orthorhombic TiW2B4 (No. 71), O interstitial (O_i) by r2SCAN => binding energy of a single interstitial O atom -1.16 eV, change in cell volume induced by one extra oxygen atom 12.1 Å³, Δμ_tot of the cell upon incorporation of a single O atom 0.00 μB
orthorhombic HfSi3 (No. 65) by r2SCAN => crystal density 6.76 g cm⁻³, atomisation energy per atom 5.40 eV per atom, DOS(EF) 0.207 per eV per atom
trigonal NaAlS2 (No. 156) by r2SCAN+rVV10 => crystal density 2.24 g cm⁻³, atomisation energy per atom 3.91 eV per atom
cation-initiated AlGaAsSb on germanium strained by −1% by VASP (PBE) (remark: positive if it keeps its carrier in the second material) => VBO 0.506 eV, conduction band edge discontinuity at the interface -0.352 eV
Sr-doped Ga19In17N36 layer with a thickness of 5 nm by HSE06 multiphonon and radiative capture coefficients in Shockley-Read-Hall statistics => log10 of the trap-assisted (SRH) recombination lifetime -8.47 s
10^18.75 cm⁻³ Be-doped BAs from growth at 900 °C and anion share 0.1 by VASP (PBEsol) (remark: an upper limit) => compensating charge density (log10 of the value in cm⁻³) 12
tetragonal RbPtGe2Sb(103) (No. 107) by r2SCAN+rVV10 => γ_surf 0.63 J/m^2
tetragonal CuPN2(211) (No. 122) by r2SCAN (remark: may be polar) => γ_surf 1.71 J/m^2
hexagonal cesium cadmium orthophosphate (No. 173) by r2SCAN+rVV10 => computed band gap 3.77 eV
tetragonal Ag3VS4 (No. 121) by r2SCAN => computed smallest direct gap 0.93 eV
orthorhombic K2CoO2 (No. 72) by r2SCAN+U => formation energy from the elements -1.34 eV per atom
monoclinic LiBaCuGe (No. 11) by PBE => formation energy from the elements -0.34 eV per atom
Re2RuOs2 (Ama2) by r2SCAN => volume 14.2 Å³ per atom
trigonal SrCd2Br6 (No. 162), against: CdTe by DD-RSH-CAM => computed DD-RSH-CAM band gap 5.70 eV
Si, doped with 10^20.42 cm⁻³ B, grown at 1200 °C by VASP (PBEsol) => decimal logarithm of the hole number density per cubic centimetre 20.42, thermal ionisation energy of the acceptor 0.0263 eV, supersaturation expressed as a chemical potential difference 0.0855 eV
cubic BeAl2S4 (No. 227) by HSE06 => computed band gap 3.15 eV
orthorhombic ZrCoSn (No. 62) by r2SCAN => spontaneous magnetization 0.00 T, spin polarization ratio at the Fermi energy (absolute value) 0.0 %, energy of the lowest non-ferromagnetic order relative to the ferromagnetic state -32 meV per magnetic atom
orthorhombic scandium orthovanadate (No. 63) by a learned potential, on a structure that the potential relaxed and DFT didn't => MLIP-relaxed volume (no DFT relaxation) 12.88 Å³ per atom, energy of formation ΔEf from a machine-learned interatomic potential at the geometry optimized with that potential rather than DFT -3.073 eV per atom, energy relative to competing phases from a machine-learning potential, on a geometry optimized with the potential but not with DFT 8 meV atom⁻¹ [experimental value: ScVO4 (I41/amd): volume 11.79 Å³/atom (296 K, diffraction)]
matlockite-type strontium chloride fluoride by r2SCAN+rVV10 => volume 19.4 Å³ per atom [experimental value: volume 19.74 Å³/atom (diffraction)]
orthorhombic BaY2NiO5 (No. 71) by r2SCAN+U => formation energy from the elements -3.13 eV per atom
SnO, doped with 10^19.05 cm⁻³ Na, grown at 545 °C with anion share 1 by HSE (33% exact exchange) => thermal ionisation energy of the acceptor 0.0606 eV
tetragonal NaAcS2 (No. 141) by PBEsol => volume 27.0 Å³ per atom
Cd MOF-74 with Mg on 2 of six sites and F on its rings by r2SCAN-D4 => PH3 binding energy 82.7 kJ/mol, CO2 binding energy 50.1 kJ/mol, maximum diameter of a sphere that can diffuse through 10 Å
10^18.8 cm⁻³ Be-doped GaP from growth at 900 °C and anion share 0 by HSE (33% exact exchange) defect energies in mass action => decimal logarithm of the hole number density per cubic centimetre 18.58
rhombohedral ZnInAlSe4 (No. 160) by HSE06 => computed smallest direct gap 0.96 eV
hexagonal caesium tetrafluoroaluminate (No. 189) by PET-MAD corrected by r2SCAN, by classical dynamics (remark: an upper limit) => log₁₀ F tracer diffusivity (or upper bound) in the defect-free crystal at 800 K from MD with a DFT-corrected potential -8.49 cm²/s, logarithm of the fluorine ion conductivity (or its upper limit) in the pristine crystal at 800 K -3.53 log₁₀ of S/cm
orthorhombic Ni4GeSi (No. 31) by r2SCAN => crystal density 8.35 g cm⁻³, formation energy with respect to competing phases 18 meV atom⁻¹, atomisation energy per atom 4.91 eV per atom, DOS(EF) 0.48 per eV per atom
WS2: monolayer WS2 with 3 W removed, structure 33519e by our DFT code (PBEsol) => energy difference ΔE with respect to the starting configuration -0.98 eV
HS–Si–Si–OCH3 surface dimer under −1% strain by PBE => destabilization energy from strain and crowding 0.08 eV per dimer, ionization energy (IE) 4.20 eV
tetragonal Li2BeO2(110) (No. 122) by r2SCAN => γ_surf 1.11 J/m^2
cubic Ba2HfZrO6 (No. 225) by r2SCAN => crystal density 7.22 g cm⁻³, formation energy with respect to competing phases 0 meV atom⁻¹, atomisation energy per atom 6.94 eV per atom
cubic scandium monophosphide (No. 216) by r2SCAN+rVV10 => crystal density 2.45 g cm⁻³, atomisation energy per atom 5.01 eV per atom [experimental value: ScP (Fm-3m): density 3.364 g/cm³ (X-ray), cohesive energy 1062 kJ/mol (heats of formation)]